Computed values

At the r2SCAN level, the (010) surface of Ag2HgGeSeS3 in Cm (remark: on (010), next to Hg and S) shows a r2SCAN E_act for surface dissociation of H2 (gas-phase initial state) of 0.81 eV and a r2SCAN transition-state energy for H2 dissociation of 0.81 eV.
According to r2SCAN, dinickel silicide in P-62m has a volume of 10.7 Å³/atom. In the lab, Ni2Si (P63/mmc) shows a volume of 10.51 Å³/atom (diffraction).